DFT results

| formula | symmetry | case | experiment | functional | remark | result |
|---|---|---|---|---|---|---|
| monoclinic Ba1 H1 N1 Sr1 | Cm, #8 | (010) biaxial strain, ε = +1% | - | DFT-r2SCAN | - | elastic strain energy 0.763 meV/atom; average of the two in-plane principal stresses (tension taken as positive) 0.728 GPa |
| AuAl2S3I | Cm | - | - | TASK | - | hole conductivity effective mass (directional harmonic mean) 1.664 m_e |
| Heusler MnNi2Sb | Fm-3m, #225 | - | saturation moment per atom 0.8175 μB (low-temperature magnetization) | DFT (LDA) | - | magnetic moment 0.97 μ_B/atom |
| orthorhombic Au1 Pd2 Pt1 Zn1 | Cmcm, #63 | - | - | DFT-r2SCAN | - | calculated electronic band gap 0.00 eV |
| rhombohedral S5 Te1 Zn6 | R3, #146 | - | - | MS2 | doubtful: it includes the strain energy of another functional's geometry | E_f -0.71 eV/atom |
| tetragonal Au1 In2 Ti3 | P4/mmm, #123 | - | - | MACE-MPA-0 (machine-learned potential) | - | bulk modulus B_0 101 GPa |
| AlInS2 | R3m | - | - | DFT-PBEsol | - | stiffness matrix element C44 30.32 GPa; ν_H 0.255; longitudinal wave speed c_L in a polycrystal 5.058 km/s; transverse sound velocity v_t of the polycrystalline aggregate 2.902 km/s; elastic-constant Debye temperature T_D 356.1 K |
| orthorhombic Co4 Nb2 Pt1 W1 | Pmmm, #47 | - | - | DFT-PBEsol | - | DOS near E_F (about ±0.2 eV) 0.838 states/eV per atom |
| trigonal Pd1 Ru6 Sn4 | P3m1, #156 | external pressure of 6 GPa | - | DFT-PBEsol | - | cell parameter a 4.353 Å; c-axis lattice parameter 10.74 Å; mass density 11.19 g/cc; mean NN distance 2.590 Å; d_min(Sn–first shell) 2.529 Å; distance from Sn to its farthest first-shell neighbor 2.995 Å |
| tetragonal Br1 Cd1 Cl2 Rb1 | P4/mmm, #123 | - | - | DFT-HSE06 | - | cell parameter a 5.244 Å; c-axis lattice parameter 5.545 Å; mass density 3.797 g/cc; mean NN distance 2.869 Å; d_min(Cd–first shell) 2.622 Å; distance from Cd to its farthest first-shell neighbor 2.773 Å |
| cubic Ir1 Mo3 N1 | Pm-3m, #221 | - | - | PET-OMat-S (machine-learned potential) | - | bulk modulus B_0 294 GPa |
| In7NP6 | R3m | - | - | optB88-vdW | doubtful: it includes the strain energy of another functional's geometry | E_f -0.13 eV/atom |
| CdTiO3 | I4/mcm | - | CdTiO3 (Pna21): volume 11.03 Å³/atom (diffraction) | PET-OMAD-S (machine-learned potential) | - | volume per atom 11.0 Å³/atom |
| monoclinic Ni1 Se2 | C2/m, #12 | (001) biaxial strain, ε = +2.4% | unstrained Ni1 Se2 (Pa-3): density 6.7948 g/cm³ (300 K) | DFT-r2SCAN | - | cell parameter a 18.73 Å; unit cell dimension b 3.667 Å; c-axis lattice parameter 4.807 Å; mass density 6.537 g/cc; mean NN distance 2.420 Å; d_min(Ni–first shell) 2.406 Å |
| monoclinic Ge2 Ni3 Pt1 Si2 | Pm, #6 | - | - | rSCAN | - | calculated electronic band gap 0.00 eV |
| cubic Co1 Mo4 Nb1 | F-43m, #216 | - | - | PBEsol+DMFT | not the ground state | max. long-lived d moment (PM state) 0.904 μB; max. d-shell μ_inst 1.756 μB; quasiparticle mass enhancement factor m*/m_b 1.458 |
| trigonal Ga8 S3 Se4 Te1 | P3m1, #156 | external pressure of 1 GPa | - | HSE06+D3 | - | change in cell volume -3.967 % |
| triclinic Al5 Cu4 | P-1, #2 | - | - | DFT-PBEsol | - | DOS near E_F (about ±0.2 eV) 0.300 states/eV per atom |
| rhombohedral Bi1 S3 Sb3 | R-3m, #166 | (0001) biaxial strain, ε = +1% | - | DFT-r2SCAN | - | calculated electronic band gap 0.00 eV |
| C6H18Cr2N12 | R-3 | +1.6% uniaxial strain along [1-100] | - | rVV10 | doubtful | hole conductivity effective mass (directional harmonic mean) 6.941 m_e |
| tetragonal Ni1 O6 S1 Sr2 | I4/m, #87 | - | - | r2SCAN+rVV10 | doubtful: it includes the strain energy of another functional's geometry | E_f -2.06 eV/atom |
| HfGeN2O | I4mm | - | - | B3PW91 | - | calculated electronic band gap 1.40 eV |
| tetragonal Np | P4/nmm, #129 | - | - | WC | doubtful | avg. Fermi velocity v_F 2.106 10⁵ m/s |
| monoclinic C4 O2 Se4 | P2_1/c, #14 | external pressure of 6 GPa | - | DFT (LDA) | - | volume per atom 14.2 Å³/atom |